Simulation summary

We ran DFT-r2SCAN on MgZn3STe3 (Pmm2) and found that its atomic volume is 27.1 Å^3/atom.
When Cd$_{3}$ZnSTe$_{3}$ (#160) (+3% equibiaxial strain in (11$\bar{2}$0)) is calculated with DFT-PBEsol, the atomic volume is 31.1 Å^3/atom.
When CaCo$_{2}$SiSb (#107) (+1.2% equibiaxial strain in (001)) is calculated with MACE-MPA-0 (machine-learned potential), the atomic volume is 17.2 Å^3/atom.
In the lab, GaPO4 (P3121) shows a volume of 12.60 Å³/atom (173 K, diffraction). We ran DFT-PBEsol on gallium orthophosphate (#82) and found that its atomic volume is 15.0 Å^3/atom.
When LuSc$_{2}$In$_{2}$N$_{5}$ (#44) is calculated with DFT-PBEsol, the atomic volume is 12.1 Å^3/atom.
We ran DFT-HSE06 on TiZn (#123) and found that its atomic volume is 15.4 Å^3/atom.
We ran DFT-PBEsol on CaTlO$_{6}$I (#149) and found that its atomic volume is 14.1 Å^3/atom.
We ran CHGNet 0.3.0+D3(BJ) (machine-learned potential) on MgBe$_{5}$S$_{2}$Te$_{4}$ (#156) (uniaxial strain ε = +1.5% along [0001]) and found that its atomic volume is 20.5 Å^3/atom.
When Mg$_{2}$CdO$_{3}$ (#164) is calculated with DFT-r2SCAN, the atomic volume is 10.5 Å^3/atom.
When Mg2Cd3S5 (Imm2) is calculated with DFT-r2SCAN, the atomic volume is 24.3 Å^3/atom.
We ran DFT-PBEsol on NiAgIn (Imma) and found that its atomic volume is 18.0 Å^3/atom.
We ran DFT-HSE06 on W$_{2}$Mo$_{2}$Si$_{7}$Ge (#107) (at p = 1.5 GPa) and found that its atomic volume is 13.4 Å^3/atom.
We ran r2SCAN+rVV10 on FeZn$_{5}$ (#155) (remark: not the ground state) and found that its atomic volume is 13.4 Å^3/atom.
When ordered GaSe$_{0.5}$S$_{0.5}$ (#156) (uniaxial strain ε = +1.5% along [1$\bar{1}$00]) is calculated with r2SCAN+D3(BJ), the atomic volume is 23.2 Å^3/atom.
When LaYCN$_{2}$O$_{2}$ (#156) is calculated with r2SCAN+rVV10, the atomic volume is 15.2 Å^3/atom.
We ran GFN1-xTB (tight binding) on Pd$_{7}$Hg (#225) and found that its atomic volume is 15.7 Å^3/atom.
When TiPd$_{3}$Au$_{2}$ (#65) is calculated with HSE12, the atomic volume is 15.6 Å^3/atom.
Measurements on unstrained Ga2O3 (C2/m) find a volume of 10.44 Å³/atom (273 K, diffraction). We ran GFN1-xTB (tight binding) on monoclinic gallia (+2.4% equibiaxial strain in (100)) and found that its atomic volume is 11.4 Å^3/atom.
We ran PBEsol+D3(BJ) on SnBr$_{2}$I$_{2}$ (#15) and found that its atomic volume is 35.9 Å^3/atom.
When Mg3ZnO4 (Imm2) is calculated with BEEF-vdW, the atomic volume is 11.6 Å^3/atom.
We ran r2SCAN+SOC on B$_{2}$NP (#160) and found that its atomic volume is 8.8 Å^3/atom.
When HfNbN$_{2}$ (#164) ((2,2) superlattice) is calculated with DFT-PBEsol, the atomic volume is 10.9 Å^3/atom.
When SnPbSi$_{2}$CGe$_{3}$ (#8) is calculated with DFT-PBEsol, the atomic volume is 21.9 Å^3/atom.
We ran DFT-r2SCAN on La$_{2}$Co$_{8}$AlGa (#71) and found that its atomic volume is 15.5 Å^3/atom.
We ran DFT-HSE06 on HfRuRhGa (#216) (+3% equibiaxial strain in (001)) and found that its atomic volume is 15.7 Å^3/atom.
We ran MACE-MPA-0+D3(BJ) (machine-learned potential) on K$_{5}$AuSb$_{2}$ (#166) and found that its atomic volume is 34.7 Å^3/atom.
We ran DFT-HSE06 on Cd$_{4}$MgSe$_{2}$Te$_{3}$ (#44) and found that its atomic volume is 32.4 Å^3/atom.
When In$_{3}$Se$_{2}$SF$_{3}$ (#155) is calculated with DFT-r2SCAN, the atomic volume is 18.5 Å^3/atom.
When Ta2V4AsP5 (Cm) is calculated with SevenNet-0 (machine-learned potential), the atomic volume is 14.6 Å^3/atom.
We ran optB88-vdW on Ba$_{3}$STe$_{2}$ (#164) and found that its atomic volume is 39.8 Å^3/atom.
We ran vdW-DF-C09 on ordered Sn$_{0.25}$Si$_{0.75}$ (#115) and found that its atomic volume is 23.8 Å^3/atom.
We ran DFT-PBEsol on Li3Au3HF5 (Cm) and found that its atomic volume is 11.8 Å^3/atom.